Calculated properties

With vdW-DF-cx, we obtain for CaCl5Ge3H in P3m1 a crystallographic density D_x of 2.83 g/cc.
Calculations on S2SrY in P6_3/mmc with r2SCAN meta-GGA yield a photon-energy span of the optically clear window above the lowest-lying plasmon mode of 0.42 eV, a bandwidth of hyperbolic dispersion of 0.06 eV, a CIELAB chroma of 33, a lightness L* of 62, a CIE a* of 11 and a colour coordinate b* of 31.
With DD-r2SCANH with spin-orbit coupling, we obtain for Br3Cl3Hg2Pb in R3 an excess of the smallest direct bandgap over the fundamental bandgap at the DD-r2SCANH level of 0.08 eV.
With HSE06 hybrid DFT, we obtain for C2I2SeY4 in P-3m1 a calculated E_gap of 0.74 eV.
Calculations on CsAgAu2S2 in C2/m with a model fitted to full electron-phonon transport (PBEsol, on bands fitted to HSE06's) yield an optimised power factor S²σ for hole doping (directional mean, model calibrated on full matrix elements) of 4.9 μW/(cm K²).
Calculations on Li5ZrTaO7 in C2/m with HSE06 hybrid DFT yield a calculated E_gap of 5.29 eV.
With r2SCAN meta-GGA, we obtain for hP12-B2W in P6_3/mmc a formation energy from the elements of -0.33 eV per atom.
Calculations on In3LaO6 in R3 with a calculation of effective masses (r2SCAN on HSE06's structure, without spin-orbit coupling) yield an average hole effective mass of 3.34 m₀, an electron effective mass for density of states calculations of 0.29 m₀, a smallest principal value of the conduction-band effective mass tensor of 0.29 m₀, a heaviest principal electron mass of 0.31 m₀, an interband spacing to the next-higher band at the electron band edge of 3.10 eV and a m*_DOS,h of 12.31 m₀.
In the lab, Cs2LiLaI6 (elpasolite, Fm-3m) shows a density of 4.3 g/cm³ (approximate value, Ce-doped). Calculations on Cs2LiLaI6 in C2/m with r2SCAN+rVV10 yield a crystallographic density D_x of 4.44 g/cc, an energy relative to the most stable decomposition products of 12 meV per atom and a cohesion energy of 3.31 eV per atom.
With r2SCAN meta-GGA, we obtain for ordered Cs0.25Rb0.25Na0.5O in P-3m1 (remark: without LO-TO splitting) a maximum zone-center phonon frequency (no LO-TO splitting) of 808 cm^-1.
With Boltzmann equation in PET-OMat, on a structure that the potential relaxed and DFT didn't, we obtain for CeLiOP in R-3m (temperature: 300) a directionally averaged lattice contribution to the thermal conductivity at 300 K (MLFF + BTE) of 4.68 W/m-K, a lattice thermal conductivity along the most conductive direction at 300 K from the Boltzmann transport equation with a machine-learned potential of 5.40 W/m-K, a κ_L along the lowest-κ direction at 300 K (MLIP, BTE) of 3.24 W/m-K, a κ_L anisotropy (max/min) at 300 K from the phonon BTE with an ML potential of 1.67, an isotropic average of κ_l at 300 K in the absence of isotopic disorder (MLFF-based Boltzmann transport calculation) of 4.71 W/m-K and a phonon ⟨Γ/ω⟩ at 300 K (MLIP, BTE) of 2.4 %.
Calculations on CaIn2P2 in R-3m with r2SCAN meta-GGA yield a CBM effective mass of 0.28 m₀.
With r2SCAN meta-GGA, we obtain for SrTl3 in P63/mmc a crystallographic density D_x of 9.61 g/cc, an energy relative to the most stable decomposition products of 18 meV per atom, a cohesion energy of 2.33 eV per atom and an electronic DOS g(E_F) of 0.61 per eV per atom.
Calculations on RbPdPb in P21/m with r2SCAN meta-GGA yield a resistivity ρ at 300 K of 61.2 μΩ·cm.
Calculations on Rb2TlBiO3 in P213 with r2SCAN+rVV10 yield a formation energy from the elements of -1.36 eV per atom.
Calculations on Hf3S6Sr in C2/m with r2SCAN meta-GGA yield a photon-energy span of the optically clear window above the lowest-lying plasmon mode of 1.06 eV, a bandwidth of hyperbolic dispersion of 1.13 eV, a CIELAB chroma of 23, a lightness L* of 45, a CIE a* of 1 and a colour coordinate b* of -23.
Calculations on Be2Ni2Y in I4/mmm with r2SCAN+rVV10 yield a crystallographic density D_x of 5.71 g/cc, a cohesion energy of 4.71 eV per atom and an electronic DOS g(E_F) of 0.428 per eV per atom.
In experiments on N4Si3 (P63/m), the volume is 10.39 Å³/atom (150 K, diffraction). With r2SCAN+rVV10, we obtain for β-N4Si3 an average volume per atom of 10.4 A^3/atom.
Calculations on K2P2S6 in Immm with time-dependent LDA yield a main EELS peak energy (TDDFT) of 18.5 eV.
Experiment gives S2Ti (P-3m1) a volume of 18.96 Å³/atom (diffraction). Calculations on 1T-S2Ti with r2SCAN+D4 yield an average volume per atom of 19.5 A^3/atom.
With r2SCAN meta-GGA, we obtain for Os2CuBe7Si2 in R3m an average volume per atom of 9.4 A^3/atom.
Calculations on K2LiBP2 in Immm with DD-RSH-CAM yield a calculated smallest vertical gap relative to the band gap E_g, both from DD-RSH-CAM of 0.17 eV.
Calculations on AgLi3Pt2 in P-3m1 with r2SCAN meta-GGA yield a magnetization M of 0.00 μB per atom.
With rev-vdW-DF2, we obtain for LuPtTe4Tl2 in R-3m a calculated E_gap of 0.00 eV.
With r2SCAN meta-GGA, we obtain for B2CRh2Yb in I4/mmm a crystallographic density D_x of 9.37 g/cc, an energy relative to the most stable decomposition products of 66 meV per atom, a cohesion energy of 6.06 eV per atom and an electronic DOS g(E_F) of 0.80 per eV per atom.
With r2SCAN, static, by perturbation theory, we obtain for BrPZn2 in Pna2_1 a powder d_eff in the static limit of 13.97 pm/V and a static second-harmonic d coefficient for like polarizations in the most favorable direction of 27.19 pm/V.
With Boltzmann equation in PET-MAD, on a structure that the potential relaxed and DFT didn't, we obtain for Be2Na2O3 in C2/m (temperature: 300) a directionally averaged lattice contribution to the thermal conductivity at 300 K (MLFF + BTE) of 9.29 W/m-K, a lattice thermal conductivity along the most conductive direction at 300 K from the Boltzmann transport equation with a machine-learned potential of 13.06 W/m-K, a κ_L along the lowest-κ direction at 300 K (MLIP, BTE) of 5.72 W/m-K, a κ_L anisotropy (max/min) at 300 K from the phonon BTE with an ML potential of 2.28, an isotropic average of κ_l at 300 K in the absence of isotopic disorder (MLFF-based Boltzmann transport calculation) of 9.29 W/m-K and a phonon ⟨Γ/ω⟩ at 300 K (MLIP, BTE) of 2.1 %.
With DD-r2SCANH with spin-orbit coupling, we obtain for BaTaNbO6 in Pc an excess of the smallest direct bandgap over the fundamental bandgap at the DD-r2SCANH level of 0.57 eV.
With r2SCAN meta-GGA, we obtain for Ga5O12Sc3 in Pc a formation energy from the elements of -2.73 eV per atom.
Calculations on K2ZnMo2O8·2H2O in P-1 with HSE06 hybrid DFT yield a calculated smallest valence-to-conduction band separation at the same k-point of 5.76 eV.
In the lab, MgP4Rh6 (P-6m2) shows a volume of 13.69 Å³/atom (diffraction). Calculations on MgP4Rh6 in P-6m2 with r2SCAN meta-GGA yield an average volume per atom of 13.7 A^3/atom.
Calculations on Hg2MoO4·H2O in P1 with r2SCAN meta-GGA yield a calculated E_gap of 2.95 eV.